Simulation summary

1. LaMgGa3O7 (space group Cmm2): an estimate of Ce³⁺'s light (r2SCAN+U ΔSCF and a learned potential's force constants) estimated Stokes shift of Ce³⁺ 0.52 eV, estimated width of each of Ce³⁺'s two emission bands at 300 K 301 meV
2. Sr2CaAlO4F (space group Ima2): an estimate of Ce³⁺'s light (r2SCAN+U ΔSCF and a learned potential's force constants) estimated Stokes shift of Ce³⁺ 0.15 eV, estimated width of each of Ce³⁺'s two emission bands at 300 K 153 meV
3. Ca3HfSi2O9 (space group P21/c): an estimate of Ce³⁺'s light (r2SCAN+U ΔSCF and a learned potential's force constants) estimated Stokes shift of Ce³⁺ 0.26 eV, estimated width of each of Ce³⁺'s two emission bands at 300 K 205 meV
4. Sr2Ga2O5 (space group Pbca): an estimate of Ce³⁺'s light (PBEsol ΔSCF and a learned potential's force constants) estimated Stokes shift of Ce³⁺ 0.28 eV, estimated width of each of Ce³⁺'s two emission bands at 300 K 214 meV